{"formula": "orthorhombic TaNbB₂", "sg": "Pmc2₁, no. 26", "xc": "r2SCAN", "intrinsic resistivity at 300 K [μΩ·cm]": 12}
{"formula": "chalcopyrite CuBSe₂", "xc": "HSE06", "cell length a [Å]": 5.324, "c-axis lattice parameter [Å]": 9.580, "mass per unit volume [g/cm3]": 5.682, "average nearest-neighbor distance [Å]": 2.161, "shortest Se nearest-neighbour distance [Å]": 2.079, "longest Se–X distance (X = first-shell neighbor) [Å]": 2.079}
{"formula": "orthorhombic AlNb₅", "sg": "Cmmm, no. 65", "xc": "SevenNet-l3i5 (machine-learned potential)", "incompressibility [GPa]": 166}
{"formula": "L12 Ru₃Nb", "case": "under uniaxial strain of +2% in the [001] direction", "xc": "HISS", "volume [A^3/atom]": 14}
{"formula": "Ba2CaB2Se4O2", "sg": "P-1", "xc": "SevenNet-0+D3(BJ) (machine-learned potential)", "formation energy per atom [eV per atom]": -1.8}
{"formula": "L12 MnNi3", "sg": "Pm-3m", "case": "+2% uniaxial strain along [001]", "xc": "r²SCAN+rVV10", "volume [A^3/atom]": 11, "experimental value": "unstrained MnNi3 (Pm-3m): volume 11.60 Å³/atom (diffraction)"}
{"formula": "orthorhombic RbCsTe₂", "sg": "Pmc2₁, no. 26", "xc": "PBEsol", "lowest optical phonon frequency at Γ (imaginary shown as negative) [cm^-1]": 21.27}
{"formula": "fluorite CaF₂", "xc": "N12", "volume [A^3/atom]": 13, "experimental value": "volume 13.58 Å³/atom (diffraction)"}
{"formula": "cubic RuCa₂H₆", "sg": "Fm3̄m, no. 225", "xc": "r2SCAN", "mean high-frequency relative permittivity": 4.309, "orientationally averaged refractive index in the long-wavelength limit": 2.076, "refractive index difference ne − no": 0.000}
{"formula": "tetragonal SnNi₆Nb", "sg": "P4/mmm, no. 123", "xc": "HSE06", "lowest optical phonon frequency at Γ (imaginary shown as negative) [cm^-1]": 121.5}
{"formula": "tetragonal CdK₂GeSe₄", "sg": "I4̄2m, no. 121", "xc": "PBEsol", "lowest optical phonon frequency at Γ (imaginary shown as negative) [cm^-1]": 56.92, "mean high-frequency relative permittivity": 5.982, "orientationally averaged refractive index in the long-wavelength limit": 2.446, "refractive index difference ne − no": 0.366}
{"formula": "MnCaSe2", "sg": "R-3m", "xc": "PBEsol", "remark": "not the ground state", "formation energy per atom [eV per atom]": -1.1}
{"formula": "L12 PtAu3", "sg": "Pm-3m", "xc": "LAK", "density of states within about 0.4 eV of the Fermi energy [states/eV per atom]": 0.397}
{"formula": "Hf4C2AsSe", "sg": "P-6m2", "xc": "PET-MAD-S 1.6 (machine-learned potential)", "formation energy per atom [eV per atom]": -1.3}
{"formula": "Pb2CdSn3S6", "sg": "C2/m", "xc": "PET-MAD-S 1.6 (machine-learned potential)", "remark": "without LO-TO splitting", "ω_max(Γ) [cm^-1]": 258}
{"formula": "Al4CO4", "sg": "Cmc21", "case": "+0.5% biaxial strain in the (001) plane", "xc": "MS-PBEl", "calculated Eg (direct) [eV]": 4.380}
{"formula": "TiNi2Si2", "sg": "Fmmm", "xc": "r2SCAN", "cell length a [Å]": 5.074, "b-axis length [Å]": 5.077, "c-axis lattice parameter [Å]": 9.882, "mass per unit volume [g/cm3]": 5.778, "average nearest-neighbor distance [Å]": 2.347, "avg. distance from Ti to its 16 NNs [Å]": 2.916}
{"formula": "bcc Ba", "case": "-3% biaxial strain parallel to (001)", "xc": "r2SCAN", "volume [A^3/atom]": 63, "experimental value": "unstrained Ba (Im-3m): volume 63.44 Å³/atom (300 K, diffraction)"}
{"formula": "Cu2GeSTe2", "sg": "Imm2", "xc": "r2SCAN", "lowest optical phonon frequency at Γ (imaginary shown as negative) [cm^-1]": 53.90}
{"formula": "tetragonal PbCs₂Cl₄Br₂", "sg": "I4/mmm, no. 139", "xc": "MS-PBEl", "calculated Eg (direct) [eV]": 1.469}
{"formula": "tetragonal RhPdCaP₂", "sg": "I4̄m2, no. 119", "xc": "LDA", "volume [A^3/atom]": 15}
{"formula": "tetragonal Ga₃P₂Sb", "sg": "P4̄m2, no. 115", "xc": "HSE06", "calculated Eg (direct) [eV]": 1.135, "experimental value": "Ga3P2Sb (alloy, F-43m): band gap 1.65 eV (film)"}
{"formula": "trigonal Ta₄CSb₂P", "sg": "P3̄m1, no. 164", "xc": "PET-OMat-S (machine-learned potential)", "lowest optical phonon frequency at Γ (imaginary shown as negative) [cm^-1]": 59.34}
{"formula": "hexagonal AlPd₂Y", "sg": "P6₃/mmc, no. 194", "case": "pressure: 9 GPa", "xc": "vdW-DF3-opt1", "density of states within about 0.2 eV of the Fermi energy [states/eV per atom]": 0.526}
{"formula": "tetragonal SnAgBaNaS₄", "sg": "I4̄, no. 82", "xc": "mTASK", "electron effective mass m* [m0]": 0.76}
{"formula": "Ag2Cu2TiSe4", "sg": "I-42m", "case": "on the lattice of Ag2Cu2TiS4", "xc": "MACE-MPA-0 (machine-learned potential)", "lowest optical phonon frequency at Γ (imaginary shown as negative) [cm^-1]": 28.48}
{"formula": "Co4Mn3Fe", "sg": "Im-3m", "xc": "r2SCAN", "formation energy per atom [eV per atom]": -0.2}
{"formula": "hexagonal RhBa₂", "sg": "P6₃mc, no. 186", "xc": "PET-OMat-S (machine-learned potential)", "volume [A^3/atom]": 45}
{"formula": "rhombohedral CdLiTeI", "sg": "R3m, no. 160", "xc": "HSE06", "calculated Eg (direct) [eV]": 2.264}
{"formula": "trigonal Zr₂CN", "sg": "P3m1, no. 156", "xc": "PBEsol", "intrinsic resistivity at 300 K [μΩ·cm]": 17}
{"formula": "monoclinic As₄Se₄I₃Br", "sg": "Cm, no. 8", "xc": "r²SCAN+D3(BJ)", "avg. distance from Br to its 3 NNs [Å]": 2.938, "avg. distance from I to its 3 NNs [Å]": 3.055}
{"formula": "BaIrF6", "sg": "R-3m", "case": "+0.75% biaxial strain in the (11-20) plane", "xc": "SevenNet-l3i5 (machine-learned potential)", "lowest optical phonon frequency at Γ (imaginary shown as negative) [cm^-1]": 16.36}